S-phase MgCuAl2 | PBE | a-axis length 4.028 Å | lattice parameter b 9.299 Å | lattice parameter c 7.104 Å; vs observed: a = 4.012, b = 9.265, c = 7.124 Å (diffraction, on the paper's own axes)
Ba2CoO4 in Pnma, orthorhombic | PBEsol (remark: not the ground state) | a-axis length 7.561 Å | lattice parameter b 5.805 Å | lattice parameter c 10.40 Å; vs observed: a = 7.65, b = 5.85, c = 10.337 Å (diffraction, on the paper's own axes)